{"compound": "monoclinic Fe3Mn", "space_group": "#10", "method": "DFT-PBEsol", "atomic volume [Å³/atom]": 10.8}
{"compound": "orthorhombic Al4N2PAs", "space_group": "#44", "method": "PBE+D3(BJ)", "atomic volume [Å³/atom]": 19.1}
{"compound": "trigonal ordered Sn0.2Si0.8C", "space_group": "#156", "method": "SevenNet-l3i5 (machine-learned potential)", "atomic volume [Å³/atom]": 11.6}
{"compound": "NaBa3N", "space_group": "P63/mmc", "system": "-2% biaxial strain in the (10-10) plane", "method": "PET-OMat-S (machine-learned potential)", "atomic volume [Å³/atom]": 42.6}
{"compound": "triclinic CrBr2 (chromous bromide)", "space_group": "#2", "system": "(001) plane strained biaxially by -1%", "method": "PBE+D3(BJ)", "atomic volume [Å³/atom]": 25.3}
{"compound": "cubic perovskite NbCaO3", "method": "DFT-PBEsol", "atomic volume [Å³/atom]": 12.6}
{"compound": "tetragonal Fe2CaP2", "space_group": "#139", "method": "DFT-PBE", "atomic volume [Å³/atom]": 14.6, "measured": "volume 14.84 Å³/atom (diffraction)"}
{"compound": "hexagonal hafnium diboride", "system": "uniaxial strain ε = +3% along [0001]", "method": "DFT-PBE", "atomic volume [Å³/atom]": 10.2, "measured": "unstrained HfB2 (P6/mmm): volume 9.90 Å³/atom (diffraction)"}
{"compound": "La3Ti2N3O4", "space_group": "I-4m2", "system": "-4.5% biaxial strain in the (001) plane", "method": "DFT-PBE", "atomic volume [Å³/atom]": 13.0}
{"compound": "tetragonal GeVCSn", "space_group": "#115", "method": "DFT-PBE", "atomic volume [Å³/atom]": 18.6}
{"compound": "orthorhombic Fe2Mo2NbSc", "space_group": "#44", "method": "DFT-PBE", "atomic volume [Å³/atom]": 15.4}
{"compound": "BN", "space_group": "P-6m2", "method": "GFN1-xTB (tight binding)", "atomic volume [Å³/atom]": 9.3, "measured": "BN (F-43m): volume 5.91 Å³/atom (diffraction)"}